{"formula": "Pt3Fe", "sg": "Pm-3m", "case": "cell parameters taken from Ni3Fe", "xc": "MACE-MPA-0 (machine-learned potential)", "remark": "without LO-TO splitting", "top optical phonon [cm⁻¹]": 349}
{"formula": "In3Ga2AlSb6", "sg": "Cm", "xc": "MACE-MPA-0+D3(BJ) (machine-learned potential)", "remark": "without LO-TO splitting", "top optical phonon [cm⁻¹]": 302}
{"formula": "HfPtSe4", "sg": "C2/m", "case": "-2% biaxial strain in the (100) plane", "xc": "rev-vdW-DF2", "volume [Å³ per atom]": 23}
{"formula": "CrTiCN", "sg": "P4/mmm", "xc": "PW91", "remark": "not the ground state", "net moment [μB per atom]": 0.5}
{"formula": "Mn6CdGaC2", "sg": "P4/mmm", "xc": "WC", "net moment [μB per atom]": 1.2}
{"formula": "Pt", "sg": "Fm-3m", "xc": "RPBE", "bulk modulus [GPa]": 232, "lab value": "bulk modulus 278 GPa"}
{"formula": "GeSb2SeTe3", "sg": "Imm2", "xc": "LDA", "volume [Å³ per atom]": 29}
{"formula": "Sn2GeSi2", "sg": "R3m", "xc": "LDA", "volume [Å³ per atom]": 25}
{"formula": "ZrTiSn2Te8", "sg": "P2/m", "xc": "LDA", "density of states within about 0.4 eV of the Fermi level [states/eV per atom]": 0.568}
{"formula": "W3MoSe8", "sg": "Pmm2", "case": "+0.75% biaxial strain in the (010) plane", "xc": "GFN1-xTB (tight binding)", "calculated smallest direct gap [eV]": 1.461}
{"formula": "Cd3Hg3Be5ZnS12", "sg": "P31m", "case": "(0001) in-plane biaxial strain of -3%", "xc": "r²SCAN", "calculated band gap [eV]": 0.9}
{"formula": "YGaN2", "sg": "R-3m", "xc": "MACE-MPA-0 (machine-learned potential)", "energy of formation [eV per atom]": -0.8}
{"formula": "InNbO4", "sg": "Cmmm", "xc": "GGA-PBEsol", "calculated smallest direct gap [eV]": 2.028}
{"formula": "Na5Cl3I2", "sg": "C2/m", "case": "(001) in-plane biaxial strain of +0.5%", "xc": "HSE06@PBE", "calculated band gap [eV]": 4.4}
{"formula": "Li2La2Ti3O10", "sg": "I4/mmm", "case": "(110) in-plane biaxial strain of -1%", "xc": "GGA-PBEsol", "energy relative to the unstrained cell [meV/atom]": 1.981, "mean in-plane stress, positive in tension [GPa]": -2.471}
{"formula": "AlInGa2S6", "sg": "R3", "case": "+2.4% biaxial strain in the (0001) plane", "xc": "GGA-PBEsol", "volume [Å³ per atom]": 19}
{"formula": "WP", "sg": "P-6m2", "case": "(0001) in-plane biaxial strain of +1.5%", "xc": "PET-OMat-S (machine-learned potential)", "remark": "without LO-TO splitting", "top optical phonon [cm⁻¹]": 383}
{"formula": "GaBAsBi", "sg": "R3m", "xc": "r2SCAN+rVV10", "energy of formation [eV per atom]": 0.2}
{"formula": "PbCaFeTaO6", "sg": "F-43m", "case": "at 9 GPa", "xc": "GGA-PBE", "remark": "doubtful", "largest spin moment on one atom [μB]": 0.834}
{"formula": "ScIn2AlO6", "sg": "Cm", "xc": "LDA", "shortest distance from Sc to its first shell of neighbours [Å]": 1.920, "longest distance from Sc to its first shell of neighbours [Å]": 2.179}
{"formula": "β-P4S5", "case": "applied [100]–[010] shear of +1.8%", "xc": "SevenNet-l3i5+D3(BJ) (machine-learned potential)", "remark": "doubtful: it relaxed to a cell whose proportions differ from the given one's by over 8%", "energy relative to the unstrained cell [meV/atom]": 0.187, "shear stress [GPa]": 0.151}
{"formula": "HfCd2", "sg": "P63/mmc", "case": "+1% biaxial strain in the (0001) plane", "xc": "GGA-PBE", "calculated band gap [eV]": 0.0}
{"formula": "Cd3S2Se", "sg": "P-3m1", "xc": "HSE", "calculated smallest direct gap [eV]": 1.407}
{"formula": "LaAlO3", "sg": "P3m1", "xc": "SevenNet-0+D3(BJ) (machine-learned potential)", "remark": "without LO-TO splitting", "top optical phonon [cm⁻¹]": 725}
{"formula": "Ga3AlO6", "sg": "R3", "case": "+2% biaxial strain in the (0001) plane", "xc": "HSE06@PBE", "calculated smallest direct gap [eV]": 4.305, "lab value": "Al0.5Ga1.5O3 (alloy, monoclinic beta, C2/m): band gap 5.15 eV (film, XPS energy loss onset)"}
{"formula": "GaTe", "case": "sheet", "xc": "r²SCAN", "electron affinity [eV]": 3.7}
{"formula": "In2AlGaSe6", "sg": "Cm", "xc": "MACE-MPA-0+D3(BJ) (machine-learned potential)", "energy of formation [eV per atom]": -0.6}
{"formula": "Zr4WC5", "sg": "R-3m", "case": "-1% biaxial strain in the (0001) plane", "xc": "PET-OMAD-S (machine-learned potential)", "volume [Å³ per atom]": 12}
{"formula": "WMoSi4", "sg": "Cmmm", "case": "(100) in-plane biaxial strain of +3%", "xc": "LDA", "lowest optical phonon at the zone centre (negative if imaginary) [cm⁻¹]": 164.3}
{"formula": "cubic SrVO3", "case": "non-spin-polarized", "xc": "SCAN", "calculated band gap [eV]": 0.0}
{"formula": "Cu2ZnSnSe4", "sg": "I-42m", "case": "at 4 gigapascals", "xc": "GGA-PBEsol", "lattice constant a [Å]": 5.564, "lattice constant c [Å]": 11.13, "density [g/cm³]": 6.044, "mean distance to the nearest neighbour [Å]": 2.377, "shortest distance from Zn to its first shell of neighbours [Å]": 2.414, "longest distance from Zn to its first shell of neighbours [Å]": 2.414, "lab value": "Cu2ZnSnSe4 (I-42m) at ambient pressure: a = 5.688, c = 11.401 Å (powder XRD); Cu2ZnSnSe4 (stannite, I-42m) at ambient pressure: density 5.67 g/cm³ (298 K)"}
{"formula": "H2Sb2HfO6", "sg": "P-3m1", "xc": "MACE-MPA-0+D3(BJ) (machine-learned potential)", "volume [Å³ per atom]": 15}